Calculated properties

[MEAM (force field)] β-Co, (111) surface, slab thickness = 6.0 Å: γ_surf = 1.9 J/m2 [experiment: Co (Fm-3m): mean surface energy 2.282 J/m² (high temperature, near melting point)]
[r2SCAN+D3(BJ)] CaZnHf2N4 (Cmcm), substitutional Lu on the Ca site (LuCa), 1 of 4 replaced: substitution energy = -0.4 eV
[rVV10] KN2O2SF5 (P21/m), substitutional Se on the S site (SeS), 1 of 4 replaced (remark: doubtful): calculated widest band gap in the vicinity of the Fermi level = 1.700 eV
[hybrid DFT (HSE06)] SrGa2Al6 (P4/mmm), neutral vacant Ga site (VGa), supercell of 36 atoms (remark: doubtful): density of states N(E) averaged over approximately EF ± 0.4 eV = 0.331 states/eV per atom
[DFT-PBEsol] MnNi3S4 (P-43m), substitutional As on the S site (AsS), 1 of 16 replaced: substitution energy = 1.1 eV
[DFT-PBEsol] Mg2In9Sn (P4/mmm), neutral vacant In site (VIn) (site 4 of 4), supercell of 24 atoms: density of states N(E) averaged over approximately EF ± 0.4 eV = 0.449 states/eV per atom
[r2SCAN+D3(BJ)] AgAuAsPO4 (Pm) (remark: doubtful): electron effective mass m* = 0.88 m_0
[DFT (r2SCAN)] Mg3Zn2 (Immm), (100) surface, 4.4 Å film: work function φ = 3.7 eV
[DFT (LDA)] delta-Sb2Te (remark: doubtful): density of states N(E) averaged over approximately EF ± 0.4 eV = 0.190 states/eV per atom
[DFT-PBEsol] CaMg14Hf (P-6m2), neutral vacant Mg site (VMg) (next to 2 Hf and 10 Mg), supercell of 32 atoms: density of states N(E) averaged over approximately EF ± 0.4 eV = 0.588 states/eV per atom
[r2SCAN+D3(BJ)] Tl2O2ClBr (Pmm2), sheet, 2 layers (remark: doubtful): valence band maximum below the vacuum level = 7.8 eV
[DFT-PBEsol] LaIrSiP (P4/nmm), Cu substituting for Ir, 1 in 8: substitution energy = 1.8 eV
[GAM] L21 TaCo2Al, substitutional Cu on the Al site (CuAl), 1 of 8 replaced (remark: doubtful: it includes the strain energy of another functional's geometry): substitution energy = 1.7 eV
[r2SCAN+rVV10+SOC] MgCdHgS3 (Imm2), (010) surface, slab thickness = 6.2 Å: calculated band gap = 1.9 eV
[DFT-PBEsol] AuAlS2 (R-3m), (10-10) surface, slab thickness = 10.2 Å (remark: doubtful: the gap is so narrow that the bands may be crossed or inverted): calculated lowest direct bandgap = 0.089 eV
[SOGGA] SrZn2 (P63/mmc), (10-10) surface, slab thickness = 15.0 Å (remark: doubtful: it includes the strain energy of another functional's geometry): γ_surf = 0.7 J/m2
[optB86b-vdW] GaAl2N2As (P1), neutral interstitial Cu (Cu_i), supercell size: 24 atoms, reference: pure elements (remark: doubtful: it includes the strain energy of another functional's geometry): energy of formation = 2.4 eV
[r2SCAN+rVV10] Co3CuAl2 (P4mm), (110) surface, slab thickness = 3.9 Å: net magnetic moment μ = 0.8 μ_B/atom
[DFT (r2SCAN)] ScZn2 (P63/mmc): a-axis lattice constant = 5.218 angstrom, lattice parameter c = 8.408 angstrom [experiment: a = 5.251, c = 8.477 Å (single crystal, single-crystal diffraction)]
[PET-OMat-S (machine-learned potential)] BaSr2Zn4 (Immm) (remark: without LO-TO splitting): highest phonon wavenumber at q = 0 (without LO–TO splitting) = 138 cm⁻¹
[MS-B86bl] BaSrSi (F-43m), (110) surface, slab thickness = 5.5 Å: calculated lowest direct bandgap = 0.566 eV
[vdW-DF3-opt1] SrIn2P2 (R-3m), substitutional Sn on the P site (SnP), 1 of 14 replaced (remark: doubtful: it includes the strain energy of another functional's geometry): substitution energy = 1.4 eV
[r2SCAN+SOC] WAlO4 (Cmmm), (100) surface, slab thickness = 15.9 Å: calculated band gap = 0.0 eV
[hybrid DFT (HSE06)] Ag2SnSe3 (Cmc21): calculated lowest direct bandgap = 0.772 eV